Crystal	Space group	measured	Functional	Result
Hf2(CN2)N2	P-3m1	-	Boltzmann equation in r2SCAN	wave-like tunneling fraction of the lattice thermal conductivity at 300 K from the Boltzmann transport equation with r2SCAN 5.75 %; κL,max/κL,min (r2SCAN, 300 K) 1.24; smallest principal value of the lattice thermal conductivity tensor at 300 K calculated with the r²SCAN functional 3.11 W/(m·K); mean phonon Γ/ω (r2SCAN, 300 K) 3.6 %; direction-averaged lattice contribution to the thermal conductivity at 300 K from Boltzmann transport theory at the r2SCAN level 3.59 W/(m·K)
Ba3Hf2O7	I4/mmm	-	Boltzmann equation in r2SCAN	wave-like tunneling fraction of the lattice thermal conductivity at 300 K from the Boltzmann transport equation with r2SCAN 9.00 %; r2SCAN Boltzmann-transport lattice thermal conductivity anisotropy (highest/lowest direction) at 300 K 1.90; smallest principal value of the lattice thermal conductivity tensor at 300 K calculated with the r²SCAN functional 2.70 W/(m·K); r2SCAN Boltzmann-equation mean phonon linewidth relative to frequency at 300 K 2.79 %; direction-averaged lattice contribution to the thermal conductivity at 300 K from Boltzmann transport theory at the r2SCAN level 4.31 W/(m·K)
copper beryllium gallium telluride CuBe2GaTe4	I-42m	-	Boltzmann equation in r2SCAN+rVV10	wave-like tunneling fraction of the lattice thermal conductivity at 300 K from the Boltzmann transport equation with r2SCAN 0.32 %; r2SCAN Boltzmann-transport lattice thermal conductivity anisotropy (highest/lowest direction) at 300 K 1.19; minimum over directions of the lattice thermal conductivity κl at 300 K from r2SCAN Boltzmann transport 18.94 W/(m·K); r2SCAN Boltzmann-equation mean phonon linewidth relative to frequency at 300 K 0.64 %; mean phonon thermal conductivity κph at 300 K calculated using r2SCAN with van der Waals corrections 21.4 W/(m·K)
GaSe	P-6m2	thermal conductivity 2 W/(m K) (single crystal, along c, 300 K, read from curves of Guseinov & Rasulov 1966)	Boltzmann equation in r2SCAN+rVV10	wave-like tunneling fraction of the lattice thermal conductivity at 300 K from the Boltzmann transport equation with r2SCAN 0.25 %; r2SCAN Boltzmann-transport lattice thermal conductivity anisotropy (highest/lowest direction) at 300 K 15.37; minimum over directions of the lattice thermal conductivity κl at 300 K from r2SCAN Boltzmann transport 1.69 W/(m·K); r2SCAN Boltzmann-equation mean phonon linewidth relative to frequency at 300 K 0.70 %; mean phonon thermal conductivity κph at 300 K calculated using r2SCAN with van der Waals corrections 17.9 W/(m·K)
α-Al2O3	R-3c	thermal conductivity 36 W/(m K) (α, 300 K)	Boltzmann equation in r2SCAN	wave-like tunneling fraction of the lattice thermal conductivity at 300 K from the Boltzmann transport equation with r2SCAN 1.71 %; r2SCAN Boltzmann-transport lattice thermal conductivity anisotropy (highest/lowest direction) at 300 K 1.10; minimum over directions of the lattice thermal conductivity κl at 300 K from r2SCAN Boltzmann transport 34.67 W/(m·K); r2SCAN Boltzmann-equation mean phonon linewidth relative to frequency at 300 K 0.73 %; orientationally averaged κ_lat at 300 K from r2SCAN 35.8 W/(m·K)
zinc diarsenide	I4122	-	Boltzmann equation in r2SCAN+rVV10	wave-like tunneling fraction of the lattice thermal conductivity at 300 K from the Boltzmann transport equation with r2SCAN 2.52 %; κ_lat anisotropy (most conductive over least conductive direction) at T = 300 K in r2SCAN with a dispersion correction 1.65; lowest directional κL at 300 K (r2SCAN+vdW) 4.10 W/(m·K); mean relative phonon linewidth at 300 K (dispersion-corrected r2SCAN) 1.8 %; direction-averaged lattice contribution to the thermal conductivity at 300 K from Boltzmann transport theory at the r2SCAN level 4.99 W/(m·K)
alpha-rhombohedral boron	-	B (β-rhombohedral, R-3m): thermal conductivity 0.276 W/(cm K) (polycrystal, 300 K, recommended value, high purity)	Boltzmann equation in r2SCAN	wave-like tunneling fraction of the lattice thermal conductivity at 300 K from the Boltzmann transport equation with r2SCAN 0.33 %; r2SCAN Boltzmann-transport lattice thermal conductivity anisotropy (highest/lowest direction) at 300 K 1.93; minimum over directions of the lattice thermal conductivity κl at 300 K from r2SCAN Boltzmann transport 89.16 W/(m·K); r2SCAN Boltzmann-equation mean phonon linewidth relative to frequency at 300 K 0.22 %; direction-averaged lattice contribution to the thermal conductivity at 300 K from Boltzmann transport theory at the r2SCAN level 116.80 W/(m·K); average lattice thermal conductivity at 300 K for a grain size of 20 nm (r2SCAN) 15.8 W/(m·K)
Bi2SeS2	R-3m	Bi2SeS2 (Pnma): thermal conductivity 0.87 W/(m K) (polycrystal, 99% dense, 295 K, less the electrons' part, laser flash)	Boltzmann equation in r2SCAN+rVV10	wave-like tunneling fraction of the lattice thermal conductivity at 300 K from the Boltzmann transport equation with r2SCAN 6.00 %; r2SCAN Boltzmann-transport lattice thermal conductivity anisotropy (highest/lowest direction) at 300 K 3.41; lowest directional κL at 300 K (r2SCAN+vdW) 0.86 W/(m·K); mean relative phonon linewidth at 300 K (dispersion-corrected r2SCAN) 3.6 %; direction-averaged lattice contribution to the thermal conductivity at 300 K from Boltzmann transport theory at the r2SCAN level 2.25 W/(m·K)
Ge2SeS	P-1	-	Boltzmann equation in r2SCAN+rVV10	wave-like tunneling fraction of the lattice thermal conductivity at 300 K from the Boltzmann transport equation with r2SCAN 3.52 %; r2SCAN Boltzmann-transport lattice thermal conductivity anisotropy (highest/lowest direction) at 300 K 4.77; minimum over directions of the lattice thermal conductivity κl at 300 K from r2SCAN Boltzmann transport 1.43 W/(m·K); r2SCAN Boltzmann-equation mean phonon linewidth relative to frequency at 300 K 1.10 %; direction-averaged lattice contribution to the thermal conductivity at 300 K from Boltzmann transport theory at the r2SCAN level 3.89 W/(m·K)
half-Heusler TaFeSb	F-43m	thermal conductivity 8.8 W/(m K) (polycrystal, 295 K, laser flash)	Boltzmann equation in r2SCAN	wave-like tunneling fraction of the lattice thermal conductivity at 300 K from the Boltzmann transport equation with r2SCAN 0.25 %; r2SCAN Boltzmann-transport lattice thermal conductivity anisotropy (highest/lowest direction) at 300 K 1.00; minimum over directions of the lattice thermal conductivity κl at 300 K from r2SCAN Boltzmann transport 31.01 W/(m·K); r2SCAN Boltzmann-equation mean phonon linewidth relative to frequency at 300 K 0.40 %; direction-averaged lattice contribution to the thermal conductivity at 300 K from Boltzmann transport theory at the r2SCAN level 31.01 W/(m·K)
Bi2CdO2Se2	P42/nmc	-	Boltzmann equation in r2SCAN+rVV10	wave-like tunneling fraction of the lattice thermal conductivity at 300 K from the Boltzmann transport equation with r2SCAN 10.99 %; r2SCAN Boltzmann-transport lattice thermal conductivity anisotropy (highest/lowest direction) at 300 K 3.36; minimum over directions of the lattice thermal conductivity κl at 300 K from r2SCAN Boltzmann transport 0.70 W/(m·K); r2SCAN Boltzmann-equation mean phonon linewidth relative to frequency at 300 K 4.39 %; direction-averaged lattice contribution to the thermal conductivity at 300 K from Boltzmann transport theory at the r2SCAN level 1.80 W/(m·K)
indium aluminum nitride InAlN2	Pna21	-	Boltzmann equation in r2SCAN	wave-like tunneling fraction of the lattice thermal conductivity at 300 K from the Boltzmann transport equation with r2SCAN 0.20 %; κL,max/κL,min (r2SCAN, 300 K) 1.08; smallest principal value of the lattice thermal conductivity tensor at 300 K calculated with the r²SCAN functional 49.74 W/(m·K); mean phonon Γ/ω (r2SCAN, 300 K) 0.4 %; direction-averaged lattice contribution to the thermal conductivity at 300 K from Boltzmann transport theory at the r2SCAN level 52.06 W/(m·K)
chalcopyrite cadmium silicon arsenide	-	-	Boltzmann equation in r2SCAN	wave-like tunneling fraction of the lattice thermal conductivity at 300 K from the Boltzmann transport equation with r2SCAN 1.52 %; r2SCAN Boltzmann-transport lattice thermal conductivity anisotropy (highest/lowest direction) at 300 K 1.11; minimum over directions of the lattice thermal conductivity κl at 300 K from r2SCAN Boltzmann transport 7.14 W/(m·K); r2SCAN Boltzmann-equation mean phonon linewidth relative to frequency at 300 K 0.99 %; orientationally averaged κ_lat at 300 K from r2SCAN 7.7 W/(m·K)
Sr3Ge2O7	I4/mmm	-	Boltzmann equation in r2SCAN	wave-like tunneling fraction of the lattice thermal conductivity at 300 K from the Boltzmann transport equation with r2SCAN 6.96 %; r2SCAN Boltzmann-transport lattice thermal conductivity anisotropy (highest/lowest direction) at 300 K 1.76; smallest principal value of the lattice thermal conductivity tensor at 300 K calculated with the r²SCAN functional 5.16 W/(m·K); r2SCAN Boltzmann-equation mean phonon linewidth relative to frequency at 300 K 2.51 %; direction-averaged lattice contribution to the thermal conductivity at 300 K from Boltzmann transport theory at the r2SCAN level 7.77 W/(m·K)
barium magnesium oxide BaMg2O3	Immm	-	Boltzmann equation in r2SCAN	wave-like tunneling fraction of the lattice thermal conductivity at 300 K from the Boltzmann transport equation with r2SCAN 4.04 %; r2SCAN Boltzmann-transport lattice thermal conductivity anisotropy (highest/lowest direction) at 300 K 1.41; minimum over directions of the lattice thermal conductivity κl at 300 K from r2SCAN Boltzmann transport 7.92 W/(m·K); r2SCAN Boltzmann-equation mean phonon linewidth relative to frequency at 300 K 1.84 %; orientationally averaged κ_lat at 300 K from r2SCAN 9.57 W/(m·K)
spinel cadmium indate	Fd-3m	-	Boltzmann equation in r2SCAN	wave-like tunneling fraction of the lattice thermal conductivity at 300 K from the Boltzmann transport equation with r2SCAN 3.00 %; r2SCAN Boltzmann-transport lattice thermal conductivity anisotropy (highest/lowest direction) at 300 K 1.00; minimum over directions of the lattice thermal conductivity κl at 300 K from r2SCAN Boltzmann transport 16.51 W/(m·K); r2SCAN Boltzmann-equation mean phonon linewidth relative to frequency at 300 K 1.40 %; direction-averaged lattice contribution to the thermal conductivity at 300 K from Boltzmann transport theory at the r2SCAN level 16.51 W/(m·K); average lattice thermal conductivity at 300 K for a grain size of 20 nm (r2SCAN) 3.91 W/(m·K)
Cd2MoO4(SeO3)	P21	-	Boltzmann equation in r2SCAN	wave-like tunneling fraction of the lattice thermal conductivity at 300 K from the Boltzmann transport equation with r2SCAN 37.92 %; κL,max/κL,min (r2SCAN, 300 K) 1.29; smallest principal value of the lattice thermal conductivity tensor at 300 K calculated with the r²SCAN functional 0.77 W/(m·K); mean phonon Γ/ω (r2SCAN, 300 K) 6.7 %; direction-averaged lattice contribution to the thermal conductivity at 300 K from Boltzmann transport theory at the r2SCAN level 0.86 W/(m·K)
Ra4OF6	P42/nmc	-	Boltzmann equation in r2SCAN	wave-like tunneling fraction of the lattice thermal conductivity at 300 K from the Boltzmann transport equation with r2SCAN 6.47 %; r2SCAN Boltzmann-transport lattice thermal conductivity anisotropy (highest/lowest direction) at 300 K 1.16; minimum over directions of the lattice thermal conductivity κl at 300 K from r2SCAN Boltzmann transport 3.44 W/(m·K); r2SCAN Boltzmann-equation mean phonon linewidth relative to frequency at 300 K 3.49 %; orientationally averaged κ_lat at 300 K from r2SCAN 3.81 W/(m·K)
iridium antimonide IrSb2	P21/c	-	Boltzmann equation in r2SCAN	wave-like tunneling fraction of the lattice thermal conductivity at 300 K from the Boltzmann transport equation with r2SCAN 0.38 %; κL,max/κL,min (r2SCAN, 300 K) 1.3; smallest principal value of the lattice thermal conductivity tensor at 300 K calculated with the r²SCAN functional 15.38 W/(m·K); mean phonon Γ/ω (r2SCAN, 300 K) 0.2 %; direction-averaged lattice contribution to the thermal conductivity at 300 K from Boltzmann transport theory at the r2SCAN level 18.29 W/(m·K)
PrSeBr	P21/c	-	Boltzmann equation in r2SCAN+rVV10	wave-like tunneling fraction of the lattice thermal conductivity at 300 K from the Boltzmann transport equation with r2SCAN 12.00 %; κ_lat anisotropy (most conductive over least conductive direction) at T = 300 K in r2SCAN with a dispersion correction 1.72; lowest directional κL at 300 K (r2SCAN+vdW) 0.93 W/(m·K); mean relative phonon linewidth at 300 K (dispersion-corrected r2SCAN) 2.4 %; direction-averaged lattice contribution to the thermal conductivity at 300 K from Boltzmann transport theory at the r2SCAN level 1.30 W/(m·K)
ZnTe	F-43m	thermal conductivity 18 W/(m K) (300 K)	Boltzmann equation in r2SCAN+rVV10	wave-like tunneling fraction of the lattice thermal conductivity at 300 K from the Boltzmann transport equation with r2SCAN 0.71 %; r2SCAN Boltzmann-transport lattice thermal conductivity anisotropy (highest/lowest direction) at 300 K 1.00; minimum over directions of the lattice thermal conductivity κl at 300 K from r2SCAN Boltzmann transport 20.58 W/(m·K); r2SCAN Boltzmann-equation mean phonon linewidth relative to frequency at 300 K 1.07 %; mean phonon thermal conductivity κph at 300 K calculated using r2SCAN with van der Waals corrections 20.58 W/(m·K)
hafnium molybdenum nitride Hf3MoN6	Cmc21	-	Boltzmann equation in r2SCAN	wave-like tunneling fraction of the lattice thermal conductivity at 300 K from the Boltzmann transport equation with r2SCAN 6.00 %; r2SCAN Boltzmann-transport lattice thermal conductivity anisotropy (highest/lowest direction) at 300 K 1.68; minimum over directions of the lattice thermal conductivity κl at 300 K from r2SCAN Boltzmann transport 4.37 W/(m·K); r2SCAN Boltzmann-equation mean phonon linewidth relative to frequency at 300 K 1.70 %; orientationally averaged κ_lat at 300 K from r2SCAN 6.16 W/(m·K)
bismuth scandium oxide BiScO4	P2/c	-	Boltzmann equation in r2SCAN	wave-like tunneling fraction of the lattice thermal conductivity at 300 K from the Boltzmann transport equation with r2SCAN 2.51 %; r2SCAN Boltzmann-transport lattice thermal conductivity anisotropy (highest/lowest direction) at 300 K 1.23; minimum over directions of the lattice thermal conductivity κl at 300 K from r2SCAN Boltzmann transport 10.09 W/(m·K); mean phonon Γ/ω (r2SCAN, 300 K) 1.3 %; orientationally averaged κ_lat at 300 K from r2SCAN 11.36 W/(m·K)
ZnAlAsSe	R3m	-	Boltzmann equation in r2SCAN+rVV10	wave-like tunneling fraction of the lattice thermal conductivity at 300 K from the Boltzmann transport equation with r2SCAN 0.00 %; r2SCAN Boltzmann-transport lattice thermal conductivity anisotropy (highest/lowest direction) at 300 K 1.21; minimum over directions of the lattice thermal conductivity κl at 300 K from r2SCAN Boltzmann transport 16.88 W/(m·K); r2SCAN Boltzmann-equation mean phonon linewidth relative to frequency at 300 K 0.60 %; mean phonon thermal conductivity κph at 300 K calculated using r2SCAN with van der Waals corrections 19.2 W/(m·K)
copper zinc indium sulfide CuZn3InS5	P1	-	Boltzmann equation in r2SCAN	wave-like tunneling fraction of the lattice thermal conductivity at 300 K from the Boltzmann transport equation with r2SCAN 2.00 %; r2SCAN Boltzmann-transport lattice thermal conductivity anisotropy (highest/lowest direction) at 300 K 1.16; minimum over directions of the lattice thermal conductivity κl at 300 K from r2SCAN Boltzmann transport 11.16 W/(m·K); r2SCAN Boltzmann-equation mean phonon linewidth relative to frequency at 300 K 1.90 %; direction-averaged lattice contribution to the thermal conductivity at 300 K from Boltzmann transport theory at the r2SCAN level 11.93 W/(m·K)
CaMg(AsO4)F	C2/c	-	Boltzmann equation in r2SCAN	wave-like tunneling fraction of the lattice thermal conductivity at 300 K from the Boltzmann transport equation with r2SCAN 23.46 %; r2SCAN Boltzmann-transport lattice thermal conductivity anisotropy (highest/lowest direction) at 300 K 1.26; minimum over directions of the lattice thermal conductivity κl at 300 K from r2SCAN Boltzmann transport 2.21 W/(m·K); r2SCAN Boltzmann-equation mean phonon linewidth relative to frequency at 300 K 3.95 %; orientationally averaged κ_lat at 300 K from r2SCAN 2.45 W/(m·K)
Ag2ZnSiTe4	I-42m	-	Boltzmann equation in r2SCAN+rVV10	wave-like tunneling fraction of the lattice thermal conductivity at 300 K from the Boltzmann transport equation with r2SCAN 8.65 %; r2SCAN Boltzmann-transport lattice thermal conductivity anisotropy (highest/lowest direction) at 300 K 1.51; minimum over directions of the lattice thermal conductivity κl at 300 K from r2SCAN Boltzmann transport 0.92 W/(m·K); r2SCAN Boltzmann-equation mean phonon linewidth relative to frequency at 300 K 4.07 %; direction-averaged lattice contribution to the thermal conductivity at 300 K from Boltzmann transport theory at the r2SCAN level 1.24 W/(m·K)
PrZnSbO	P4/nmm	-	Boltzmann equation in r2SCAN+rVV10	wave-like tunneling fraction of the lattice thermal conductivity at 300 K from the Boltzmann transport equation with r2SCAN 3.20 %; r2SCAN Boltzmann-transport lattice thermal conductivity anisotropy (highest/lowest direction) at 300 K 2.21; minimum over directions of the lattice thermal conductivity κl at 300 K from r2SCAN Boltzmann transport 2.14 W/(m·K); r2SCAN Boltzmann-equation mean phonon linewidth relative to frequency at 300 K 2.19 %; mean phonon thermal conductivity κph at 300 K calculated using r2SCAN with van der Waals corrections 3.9 W/(m·K)
Sc3InS6	R3	-	Boltzmann equation in r2SCAN	wave-like tunneling fraction of the lattice thermal conductivity at 300 K from the Boltzmann transport equation with r2SCAN 10.02 %; r2SCAN Boltzmann-transport lattice thermal conductivity anisotropy (highest/lowest direction) at 300 K 1.14; minimum over directions of the lattice thermal conductivity κl at 300 K from r2SCAN Boltzmann transport 2.75 W/(m·K); r2SCAN Boltzmann-equation mean phonon linewidth relative to frequency at 300 K 2.32 %; direction-averaged lattice contribution to the thermal conductivity at 300 K from Boltzmann transport theory at the r2SCAN level 2.88 W/(m·K)
CdBeSe2	Pna21	-	Boltzmann equation in r2SCAN+rVV10	wave-like tunneling fraction of the lattice thermal conductivity at 300 K from the Boltzmann transport equation with r2SCAN 1.80 %; r2SCAN Boltzmann-transport lattice thermal conductivity anisotropy (highest/lowest direction) at 300 K 1.19; minimum over directions of the lattice thermal conductivity κl at 300 K from r2SCAN Boltzmann transport 6.00 W/(m·K); r2SCAN Boltzmann-equation mean phonon linewidth relative to frequency at 300 K 0.90 %; mean phonon thermal conductivity κph at 300 K calculated using r2SCAN with van der Waals corrections 6.55 W/(m·K)
lithium magnesium silicide Li2Mg3Si2	R3m	-	Boltzmann equation in r2SCAN	wave-like tunneling fraction of the lattice thermal conductivity at 300 K from the Boltzmann transport equation with r2SCAN 13.00 %; r2SCAN Boltzmann-transport lattice thermal conductivity anisotropy (highest/lowest direction) at 300 K 1.09; minimum over directions of the lattice thermal conductivity κl at 300 K from r2SCAN Boltzmann transport 3.28 W/(m·K); r2SCAN Boltzmann-equation mean phonon linewidth relative to frequency at 300 K 3.10 %; orientationally averaged κ_lat at 300 K from r2SCAN 3.38 W/(m·K)
AgIn3P2Te2	P-4m2	-	Boltzmann equation in r2SCAN+rVV10	wave-like tunneling fraction of the lattice thermal conductivity at 300 K from the Boltzmann transport equation with r2SCAN 3.93 %; r2SCAN Boltzmann-transport lattice thermal conductivity anisotropy (highest/lowest direction) at 300 K 2.48; minimum over directions of the lattice thermal conductivity κl at 300 K from r2SCAN Boltzmann transport 0.99 W/(m·K); r2SCAN Boltzmann-equation mean phonon linewidth relative to frequency at 300 K 3.48 %; mean phonon thermal conductivity κph at 300 K calculated using r2SCAN with van der Waals corrections 1.97 W/(m·K)